Cs2V4O9 (P42/m): calculated and measured properties

Lattice constant a
- experiment: 5.727 Å (X-ray diffraction)
- calculated, PBE+U: 5.853 Å

Lattice constant c
- experiment: 15.052 Å (X-ray diffraction)
- calculated, PBE+U: 15.61 Å